Computed values

Crystal  Symmetry  Case  Method  Remark  Volume [Å³ per atom]  lab value
Tl2Pb2S3  #12  -  PET-MAD-S 1.6 (machine-learned potential)  -  29.4  -
Li2AcGaSe3S  #8  -  hybrid DFT (HSE06)  -  23.1  -
Al4NAs2Sb  #82  -  DFT (LDA)  -  19.6  -
TaRu3Si2  #123  -  DFT (r2SCAN)  -  13.4  -
aluminum antimonate (AlSbO4)  #65  -  hybrid DFT (HSE06)  -  10.1  -
Pt3Si2  #164  -  DFT (LDA)  -  15.6  -
Cd2Mg2STeSe2  #38  -  DFT (r2SCAN)  -  28.2  -
SrMgInAl2  Imm2  -  TPSS  -  24.8  -
zinc-blende InSb  F-43m  -  PET-OMat-S (machine-learned potential)  -  36.5  volume 33.85 Å³/atom (diffraction)
Sc9Ni2Pd  Immm  -  hybrid DFT (HSE06)  -  20.7  -
ZnO  R3m  +1.5% uniaxial strain along [0001]  DFT (r2SCAN)  -  11.9  unstrained ZnO (P63mc): volume 11.90 Å³/atom (293 K, diffraction)
TaVN  P-3m1  -  rVV10  -  12.4  -
YHfIn2  P4/mmm  -  DFT (LDA)  -  22.3  -
SrCd2F6  #162  -  WC  -  16.6  -
zirconium trisulfide (ZrS3)  #11  -1.5% uniaxial strain along [010]  HSE06+D3(BJ)  -  19.6  -
PdAl2  Fm-3m  -  DFT (PBEsol)  -  17.0  -
YSc2GaC  #123  -  r2SCAN+rVV10  -  19.5  -
In5GaP4Sb2  #21  -  SG4  -  27.0  -
SrLaAgSSe2  Cmcm  -  HISS+SOC  -  26.4  -
CaGa2Si2  P-3m1  -  MS-B86bl  -  21.4  -
NiVP2  #194  -  SevenNet-l3i5 (machine-learned potential)  -  13.1  -
BaP  #189  -  PET-MAD-S 1.6 (machine-learned potential)  -  33.1  -
c-Zr3N4  I-43d  -2% biaxial strain in the (001) plane  PET-OMat-S (machine-learned potential)  -  10.9  unstrained Zr3N4 (I-43d): volume 10.94 Å³/atom (diffraction)
B1 aluminum arsenide  -  -  DFT (r2SCAN)  -  18.2  AlAs (F-43m): volume 22.67 Å³/atom (diffraction)
Sr2Ga3Ge  #25  -  AM05  -  24.7  -
Li6SbAs  #123  -  DFT (r2SCAN)  -  15.8  -
strontium hexafluorogermanate (SrGeF6)  #166  -  LDA+U  -  11.8  -
SrAgO2  #123  -  DFT (PBEsol)  -  14.5  -
AlAsSiSe  #156  -  rev-vdW-DF2  -  24.3  -
FeC2N2SeS  #8  -  rVV10  not the ground state  17.5  -
Ti3Pt4  #139  -0.8% uniaxial strain along [100]  hybrid DFT (HSE06)  -  15.8  -
Cd2HgZn3Se6  P3m1  -  MACE-MPA-0+D3(BJ) (machine-learned potential)  -  25.8  -